Calculated properties

r²SCAN run on HfPbCSn in P3m1 finished: cell volume per atom = 21.7 Å^3/atom
PBEsol run on AlB4N5 in R3m finished: cell volume per atom = 6.7 Å^3/atom
MACE-MPA-0 (machine-learned potential) run on KInOSe in Pmm2 finished: cell volume per atom = 26.3 Å^3/atom
PBE run on HfSnS4 in R-3m finished: cell volume per atom = 22.4 Å^3/atom
PBEsol+SOC run on MgLiBi in F-43m finished: cell volume per atom = 22.9 Å^3/atom
SevenNet-l3i5 (machine-learned potential) run on Cu2SnGeO6 in R3 finished: cell volume per atom = 10.9 Å^3/atom
PBE run on CuPt-ordered In2PAs finished: cell volume per atom = 28.0 Å^3/atom
r²SCAN run on HfZr2Ti2N5 in R3m finished: cell volume per atom = 11.0 Å^3/atom
PBE run on Mn10Ge3Si3 in P-62m finished: cell volume per atom = 13.0 Å^3/atom
PBE+D3 run on CsBaI3 in Pm-3m finished: cell volume per atom = 59.1 Å^3/atom
SevenNet-l3i5 (machine-learned potential) run on TiSnS4 in Imma, +1% uniaxial strain along [010] finished: cell volume per atom = 22.7 Å^3/atom
MS2 run on B2Al2N3P in Pmm2 finished: cell volume per atom = 9.5 Å^3/atom
PET-OMat-S+D3(BJ) (machine-learned potential) run on HfPtS4 in P2/m, +0.8% biaxial strain in the (100) plane finished: cell volume per atom = 20.0 Å^3/atom
MACE-MPA-0 (machine-learned potential) run on HgMg2SSe2 in Imm2 finished: cell volume per atom = 27.2 Å^3/atom
r²SCAN+rVV10 run on Al3B5As8 in Pm finished: cell volume per atom = 16.9 Å^3/atom
PBE run on HfNiSi2 in Pmma finished: cell volume per atom = 15.2 Å^3/atom
PBEsol run on Ag2SbPS4 in C2/m finished: cell volume per atom = 18.5 Å^3/atom
PBE run on KLaTe2 in R-3m, +3% uniaxial strain along [1-100] finished: cell volume per atom = 40.2 Å^3/atom [lab value: unstrained KLaTe2 (R-3m): volume = 38.36 Å³/atom (diffraction)]
PBEsol run on HfZr2TiS8 in Amm2 finished: cell volume per atom = 23.0 Å^3/atom
PBEsol run on BaSrMo2O6 in P4/mmm, +2% biaxial strain in the (110) plane finished: cell volume per atom = 13.0 Å^3/atom
MACE-MPA-0 (machine-learned potential) run on GaAlO3 in Cm finished: cell volume per atom = 10.3 Å^3/atom
PET-OMat-S (machine-learned potential) run on La2Al3In in Pmm2 finished: cell volume per atom = 25.3 Å^3/atom
rev-vdW-DF2 run on W2MoReTe8 in Pm finished: cell volume per atom = 26.8 Å^3/atom
PET-OMat-S (machine-learned potential) run on Nb4SbAsP2 in Pc finished: cell volume per atom = 17.9 Å^3/atom